Compound & Space group & Case & Functional & Remark & Largest on-site spin moment [μ_B] & experiment \\
\hline
LiMnSb & P4/nmm & - & r2SCAN meta-GGA & - & 4.345 & - \\
VPt3S4Se4 & - & sheet & BLYP & - & 1.135 & - \\
RbMnCl$_{3}$ (rubidium manganese trichloride) & P4/mbm & - & r2SCAN meta-GGA & not the ground state & 4.556 & RbMnCl3 (phase not stated): ordered moment 4.2 μB (for Mn, 4.2 K, from (102) magnetic line, neutron diffraction) \\
TiIrCoSi & F$\bar{4}$3m & - & vdW-DF2 & not the ground state & 1.465 & - \\
Cr2AgS4 & C2/m & (001) surface, 5.3 Å film & DFT (PBEsol) & doubtful & 0.226 & - \\
Ta2VO6 & P-31m & - & BLYP & - & 2.548 & - \\
RbCrF6 & R-3 & (11-20) surface, 11.3 Å film & DFT (PBEsol) & - & 0.893 & - \\
Sm$_{2}$O$_{2}$S (samarium oxysulfide) & P$\bar{3}$m1 & - & HSE06 hybrid DFT & - & 4.900 & - \\
CoCrO4 & Cmcm & (110) surface, 13.4 Å film & DFT (PBEsol) & doubtful: two programs disagree under PBEsol & 0.953 & - \\
IrCoPbO$_{6}$ & P312 & neutral oxygen-site vacancy, 27-atom cell & HISS & - & 1.292 & - \\
triclinic copper tungstate & - & - & PBEsol+U & not the ground state & 0.000 & ordered moment 0.67 μB (triclinic cuproscheelite, for Cu) \\
LiTaIrAl & F$\bar{4}$3m & neutral tantalum-on-lithium antisite, 32-atom cell & DD-r2SCANH & - & 0.744 & - \\
Ho$_{2}$CN$_{2}$O$_{2}$ & P$\bar{3}$m1 & - & SOGGA & - & 3.843 & - \\
Mg$_{2}$MnI$_{6}$ & P$\bar{3}$1m & - & r2SCAN+rVV10 & - & 4.631 & - \\
Mg$_{2}$VI$_{6}$ & P$\bar{3}$1m & 2D slab, 1 layer & HSE12 & - & 2.686 & - \\
VIn$_{15}$Se$_{16}$ & P3m1 & - & rVV10 & - & 1.768 & - \\
Ag$_{2}$FeSnSe$_{4}$ & Pmn2$_{1}$ & - & DFT (PBEsol) & - & 3.029 & - \\
FePd$_{2}$Zn & - & film with its surfaces parallel to the (110) planes, about 8 Å thick, with Ga for the outermost Zn & r2SCAN meta-GGA & - & 3.312 & - \\
MgMnO$_{2}$ & C2/m & - & DFT (PBEsol) & - & 4.218 & - \\
KMnCl3 & P21/m & - & r2SCAN+rVV10 & not the ground state & 4.439 & KMnCl3 (α, Pnma): ordered moment 4.6 μB (for Mn) \\
RuAgF6 & P-31c & - & DFT (PBEsol) & - & 1.664 & - \\
Cs$_{4}$AuBr$_{3}$ & Cmmm & selenium-on-bromine substitution (site 1 of 2), 1 in 12 & DFT (PBEsol) & doubtful: two programs disagree under PBEsol & 0.748 & - \\
MnB$_{2}$GeO$_{6}$ & R$\bar{3}$ & - & r2SCAN meta-GGA & - & 4.469 & - \\
NaBe$_{4}$As$_{3}$ & P4/mmm & neutral interstitial hydrogen atom, 64-atom cell & DD-r2SCANH & doubtful: differences from other cells or methods may come from unequal k-meshes, smearings or other settings & 0.569 & - \\